Simulation summary

AlB2-type TaB2 (P6/mmm), +1.8% shear strain between [1-100] and [0001]; r2SCAN (remark: without LO-TO splitting); ω_max(Γ) 806 cm⁻¹
zinc-blende GaAs (F-43m); PBEsol (remark: without LO-TO splitting); ω_max(Γ) 263 cm⁻¹; vs lab value: highest zone-centre phonon = 269.1 cm⁻¹ (polycrystal, 295 K, micro-Raman)
TaTiMo2 (P2/m); MACE-MPA-0 (machine-learned potential) (remark: without LO-TO splitting); ω_max(Γ) 241 cm⁻¹
hexagonal TiB2, biaxially strained by +2% in the (0001) plane; PBEsol (remark: without LO-TO splitting); ω_max(Γ) 819 cm⁻¹